Computed values

At the LDA+SOC level, a (110)-oriented surface of Co2CrGe in Fm-3m (4.0 Å film) shows a DOS near E_F (about ±0.2 eV) of 1.464 states/eV per atom, a largest on-site spin moment of 1.995 μB and a maximum absolute m_orb over all atomic sites of 0.007 μB. According to SevenNet-l3i5 (machine-learned potential), a (100)-oriented surface of Cd4BeTe5 in Imm2 (4.4 Å film) has a surface energy per unit area of 0.1 J/m^2. According to DFT (PBEsol), a neutral As interstitial in Ga6NP2As3 in C2 (36-atom cell, from the pure elements) has a ΔE_f of 3.0 eV. According to HSE06 hybrid DFT, a (010)-oriented surface of NiPd3Fe4 in C2/m (6.8 Å film) (remark: doubtful) has a spin polarisation near the Fermi level of -26.78 %. According to PET-OMat-S+D3(BJ) (machine-learned potential), the point defect Te_Sb (site 3 of 5) in Al2Ga4AsSb5 in P3m1 (1 in 20) has a substitution energy of -0.1 eV. According to r2SCAN meta-GGA, Ti substituting for Hf (next to 9 Hf, 1 Pd and 4 Pt) in Hf4PtPd in P4/mmm (12.5% Ti) has a unit cell dimension a of 3.264 Å, a unit-cell edge length c of 10.62 Å, a doped-site bond distance d_avg, averaged over the 14 nearest neighbours of 3.082 Å and a ΔV_atom/V_atom of -2.114 %. According to SCAN+rVV10, HgMg2S3 in Fdd2 has a calculated minimum direct energy gap of 2.093 eV. According to DFT (PBEsol), a (11-20)-oriented surface of CaSrNCl in R3m (7.5 Å film) has a calculated minimum direct energy gap of 1.120 eV. At the r2SCAN meta-GGA level, hexagonal GaInO3 in P63/mmc shows a unit cell dimension a of 3.330 Å and a unit-cell edge length c of 12.07 Å. In experiments on it, a = 3.31, c = 12.039 Å (diffraction). At the r2SCAN meta-GGA level, Ti2CSb in P63/mmc shows a unit cell dimension a of 3.239 Å, a unit-cell edge length c of 13.14 Å, a density of 6.384 g/cm3, a mean nearest-neighbour (NN) spacing of 2.343 Å and a minimum distance between any two atoms of 2.161 Å. According to HSE06 hybrid DFT, a (100)-oriented surface of VWO4 in Pmn21 (7.0 Å film) has a VBM depth below vacuum of 4.7 eV. At the r2SCAN meta-GGA level, the point defect V_Ti^× (site 3 of 4) in Ti7CN6 in C2/m (42-atom cell, from the pure elements) shows a ΔE_f of 3.1 eV. According to HSE12s, a (110)-oriented surface of Ga2Rh3V in P4/mmm (8.0 Å film) has a DOS near E_F (about ±0.2 eV) of 0.448 states/eV per atom. According to SCAN+rVV10, a (0001)-oriented surface of PtRu6 in R-3m (15.4 Å film) has a DOS near E_F (about ±0.2 eV) of 1.060 states/eV per atom. At the r2SCAN meta-GGA level, InRh3 in P63/mmc shows a V/N of 15 Å^3/atom. According to HSE06 hybrid DFT, In5Ti2Zr in I4/mmm has a DOS near E_F (about ±0.4 eV) of 0.383 states/eV per atom. At the HSE06 hybrid DFT level, a (11-20)-oriented surface of Cu2CeLiP2 in P-3m1 (4.0 Å film) shows a largest on-site spin moment of 0.966 μB. At the r²SCAN+D3(BJ)-ATM level, a neutral Ge vacancy (site 3 of 3) in Y2Pt3PdGe4 in P-4m2 (30-atom cell) shows a DOS near E_F (about ±0.4 eV) of 0.452 states/eV per atom. According to HSE06 hybrid DFT, the point defect O_S (site 2 of 2) in Hf4BaS8 in R-3m (1 in 16) has a DOS near E_F (about ±0.4 eV) of 0.282 states/eV per atom. According to DFT (PBEsol), AgHg2InS4 in Cm has a V/N of 25 Å^3/atom. According to HSE06 hybrid DFT, a (100)-oriented surface of ordered PbS0.25Se0.75 in P21/m (8.6 Å film) has a calculated minimum direct energy gap of 1.791 eV. At the r2SCAN meta-GGA level, a (11-20)-oriented surface of NiIr3 in P-6m2 (6.7 Å film) shows a surface energy per unit area of 2.9 J/m^2. At the r2SCAN meta-GGA level, the point defect P_O (2-fold site) in Hf2BiNaO6 in R3 (1 in 18) shows a total spin moment per cell of 1 μB and a largest on-site spin moment of 0.560 μB. According to DFT (PBEsol), the (11-20) surface of Ba2AuCu in R3m (6.8 Å film) has a surface energy per unit area of 0.6 J/m^2.